Ag (Fm-3m) was studied in SCC-DFTB (tight binding), where its K0 equals 105 GPa. In experiments on it, the bulk modulus is 103.6 GPa. tetragonal Mn6RuPtN2 (P4/mmm, #123) ((001) plane strained biaxially by +1.5%, remaining dimensions unchanged) was studied in DFT (PBE) (remark: doubtful), where its density of states within about 0.2 eV of the Fermi energy equals 0.702 states/eV per atom, its spin polarization P close to the Fermi level equals 11.11 % and its maximum local spin moment equals 3.174 μ_B. rhombohedral LiPtF6 (R-3, #148) ((0001) plane strained biaxially by +0.75%) was studied in DFT (PBEsol), where its cell parameter a equals 5.050 Å, its lattice parameter c equals 13.44 Å, its calculated density equals 5.304 g cm⁻³, its mean distance to the closest neighbouring atom equals 1.918 Å, its minimum first-shell distance around Pt equals 1.905 Å and its maximum distance from Pt to its first-shell neighbors equals 1.905 Å. Measurements on unstrained LiPtF6 (R-3) find a = 4.975 Å (single crystal, 100 K, single-crystal X-ray diffraction). tetragonal Pb3ZrTi2O9 (P4/mmm, #123) was studied in DFT-LDA, where its formation energy equals -2.69 eV atom⁻¹. tetragonal RbMnTe2 (I-4m2, #119) was studied in DFT-LDA, where its volume per atom equals 31.4 Å3/atom. Within DFT (PBEsol), rhombohedral KLiTaNbO6 (R3, #146) is found to have a calculated density of 5.657 g cm⁻³, a mean distance to the closest neighbouring atom of 1.996 Å, a cell parameter a of 5.519 Å, a lattice parameter c of 13.88 Å and a mean K-site bond distance (CN = 6) of 2.677 Å. Within optB88-vdW, orthorhombic Sc3W3As2 (Amm2, #38) (at 2 GPa) is found to have a computed Eg of 0.00 eV. orthorhombic TiWO5 (Amm2, #38) (-0.8% [010] uniaxial strain) was studied in DFT-LDA, where its computed Eg equals 0.00 eV.